DFT results

* MoZrP2 (#44): r2SCAN formation energy from the elements -1.02 eV atom⁻¹
* CsCl-type CdSr: r2SCAN density ρ 5.03 g/cm³, energy relative to competing phases -15 meV per atom, cohesive energy 1.77 eV atom⁻¹, total DOS at the Fermi energy 0.69 per eV per atom
* La3P2I (#164): r2SCAN line resistivity at 8 nm linewidth and 300 K (square cross-section, r2SCAN) 52.5 μΩ cm
* InNiTiLi (#216): r2SCAN formation energy from the elements -0.36 eV atom⁻¹
* ZnCuRa2 (#160): r2SCAN density ρ 5.97 g/cm³, energy relative to competing phases 16 meV per atom, cohesive energy 2.13 eV atom⁻¹, total DOS at the Fermi energy 0.74 per eV per atom
* AuLi3S2 (#72): HSE06 magnetic moment 0.00 μ_B/atom
* SrPbB2O6 (#148): r2SCAN formation energy from the elements -2.34 eV atom⁻¹
* silver chromium disulfide (#160): r2SCAN+rVV10 largest local moment 2.74 Bohr magnetons, μ_0M_s 0.00 T, lowest energy among non-FM spin configurations, referenced to FM -4 meV per magnetic atom; vs expt.: ordered moment 2.66 μB (for Cr, 1.5 K, neutron powder diffraction)
* NaBi2InO6 (P21), temperature: 300: Boltzmann equation in r2SCAN directionally averaged lattice contribution to the thermal conductivity at room temperature (DFT, r2SCAN) 1.44 W/m·K, r2SCAN BTE phonon thermal conductivity κph in the direction of poorest heat conduction at room temperature 1.34 W/m·K, ratio of largest to smallest principal lattice thermal conductivity at room temperature from the phonon Boltzmann equation at the r²SCAN level 1.17, r2SCAN average phonon linewidth-to-frequency ratio at room temperature 6.5 %, r2SCAN BTE coherent share of κ_lat at room temperature 38 %
* Zn2GeSe4 (#82): r2SCAN+rVV10 formation energy from the elements -0.60 eV atom⁻¹
* LiCaAl4 (F-43m): r2SCAN magnetic moment 0.00 μ_B/atom
* CuSrN (#131): r2SCAN+rVV10 volume per atom 17.1 Å³ per atom; vs expt.: CuSrN (Pnma): volume 17.92 Å³/atom (diffraction)